Simulation summary

r2SCAN+SOC run on titanium tantalum vanadium carbide Ti₄TaV₃C₄ in R3m, no. 160 finished: volume = 12.4 Å³ per atom
DFT-PBEsol run on ordered ScZr₀.₅Ti₀.₅Cu₄ in I4/mmm, no. 139, on the lattice of Sc2ZrTiAg8 finished: lowest optical phonon at the zone centre (negative if imaginary) = 31.95 cm⁻¹
PET-OMAD-S+D3(BJ) (machine-learned potential) run on 2H-WSe₂, +3.6% shear strain between [11-20] and [1-100] finished: energy relative to the unstrained cell = 6.073 meV/atom, shear stress = 2.897 GPa
DFT (r2SCAN) run on beta-Ga₂Se₃, +4.5% biaxial strain in the (010) plane finished: calculated band gap = 1.36 eV [observed: unstrained Ga2Se3 (β, Cc): band gap 1.98 eV (300 K, indirect, optical absorption)]
mBEEF run on Ti2PdSi2 in Immm finished: formation energy = -0.76 eV per atom
DFT-PBEsol run on silver arsenide Ag₃As in Pmmn, no. 59 finished: density of states within about 0.2 eV of the Fermi level = 0.254 states/eV per atom, shear modulus (Hill average) = 23.17 GPa, Young's modulus (Hill average) = 64.92 GPa, Poisson's ratio (Hill average) = 0.401, longitudinal speed of sound in a polycrystal = 3.804 km/s, transverse speed of sound in a polycrystal = 1.547 km/s
PET-OMAD-S (machine-learned potential) run on Hf-Ti-Zn-Ga compound HfTiZnGa in I-4m2, no. 119 finished: formation energy = -0.36 eV per atom
DFT (r2SCAN) run on HgBiOS in C2, no. 5 finished: lattice constant a = 5.518 Å, lattice constant b = 5.494 Å, lattice constant c = 11.55 Å, density = 8.789 g/cm³, mean distance to the nearest neighbour = 2.329 Å, β of the conventional cell = 99.03 °
hybrid DFT (HSE06) run on ordered InP₀.₂₅As₀.₂₅Sb₀.₅ in Pmm2, no. 25, +1% biaxial strain in the (001) plane, other dimensions held finished: calculated smallest direct gap = 0.263 eV
hybrid DFT (HSE06) run on Li₃VS₃Se in R3m, no. 160 finished: formation energy = -1.20 eV per atom
SCAN+rVV10 run on PbSiS₂Se₂ in C2, no. 5, on the lattice of GeSiS2Se2 finished: calculated smallest direct gap = 0.478 eV
hybrid DFT (HSE06) run on ordered Hf₀.₇₅Ti₀.₂₅N in Pmmm, no. 47 finished: density of states within about 0.2 eV of the Fermi level = 0.270 states/eV per atom
DFT (r2SCAN) run on Sr-Pd-Ni compound SrPdNi₄ in P-6m2, no. 187 finished: net magnetic moment = 0.42 μB per atom
hybrid DFT (HSE06) run on lutetium hafnium oxide Lu₂Hf₂O₇ in C2/m, no. 12, on the lattice of La2Hf2O7 finished: calculated band gap = 5.28 eV
DFT-PBEsol run on tantalum vanadium nitride TaV₂N₃ in P4/mmm, no. 123 finished: formation energy = -0.68 eV per atom
DFT (LDA) run on titanium zinc silicide TiZn₂Si in P4/mmm, no. 123 finished: density of states within about 0.2 eV of the Fermi level = 0.288 states/eV per atom, mean Fermi velocity = 6.394 10⁵ m/s, shear modulus (Hill average) = 86.29 GPa, Young's modulus (Hill average) = 215.0 GPa, elastic constant C11 = 255.4 GPa, elastic constant C12 = 91.10 GPa
EV93 run on zirconium tin oxide ZrSnO₄ in Cmmm, no. 65 finished: mean electronic relative permittivity = 4.454, long-wavelength refractive index (mean over directions) = 2.111
hybrid DFT (HSE06) run on Pt8Pd2ZnHg in I4/mmm, on the lattice of Pt8Ni2ZnHg finished: calculated band gap = 0.00 eV
hybrid DFT (HSE06) run on LaInAlGe2 in P3m1 finished: bulk modulus = 67 GPa
DFT-PBEsol run on antiperovskite Mn4N in Pm-3m, at 12 GPa finished: density of states within about 0.2 eV of the Fermi level = 0.900 states/eV per atom, spin polarisation near the Fermi level = 60.33 %, largest spin moment on one atom = 2.859 μB [observed: Mn4N (perovskite type, Pm-3m) at ambient pressure: ordered moment 0.9 μB (for Mn, Mn(f) site, antiparallel to Mn(e))]
PET-OMat-S (machine-learned potential) run on beta-WB, -2.4% uniaxial strain along [010] finished: volume = 10.4 Å³ per atom [observed: unstrained WB (I41/amd): volume 10.27 Å³/atom (diffraction)]
PBE0 run on ordered HgS₀.₂₅Se₀.₂₅Te₀.₅ in P-42m, no. 111 (remark: doubtful: the run may have ended in a false, metastable or unconverged electronic or spin state) finished: calculated band gap = 0.68 eV
DFT (r2SCAN) run on Fr3Cs3H2Cl4 in C2/m finished: formation energy = -1.54 eV per atom
hybrid DFT (HSE06) run on AlGa3P2N2 in I4/mmm finished: calculated band gap = 0.00 eV
WC run on Rb2Li4PSb in Pmm2 finished: mean electron effective mass = 0.23 electron masses
hybrid DFT (HSE06) run on Y-Au-In compound Y₃Au₂In in P4/mmm, no. 123 finished: elastic constant C33 = 102.1 GPa, elastic constant C44 = 45.24 GPa, Poisson's ratio (Hill average) = 0.297, longitudinal speed of sound in a polycrystal = 3.749 km/s, transverse speed of sound in a polycrystal = 2.013 km/s, elastic Debye temperature = 230.6 K
WC run on Nb-W-Zn compound Nb₆WZn in I4/mmm, no. 139 finished: density of states within about 0.2 eV of the Fermi level = 1.098 states/eV per atom
r2SCAN+D3(BJ) run on CaSnSi₂O₇ in C2, no. 5 (remark: without LO-TO splitting) finished: highest zone-center phonon frequency = 1030 cm⁻¹
hybrid DFT (HSE06) run on K2PdF3Cl in Amm2 finished: formation energy = -2.12 eV per atom
DFT (r2SCAN) run on strontium zinc oxide SrZnO₂ in Pnma, no. 62 finished: lowest optical phonon at the zone centre (negative if imaginary) = 42.15 cm⁻¹
DFT-PBEsol run on Mn-Cu compound MnCu₈ in I4/mmm, no. 139, on the lattice of MnPt8 finished: density of states within about 0.2 eV of the Fermi level = 0.437 states/eV per atom, spin polarisation near the Fermi level = -22.77 %, largest spin moment on one atom = 4.085 μB
mTASK run on SnGeSi₄ in Imm2, no. 44, at 2 GPa finished: calculated band gap = 0.90 eV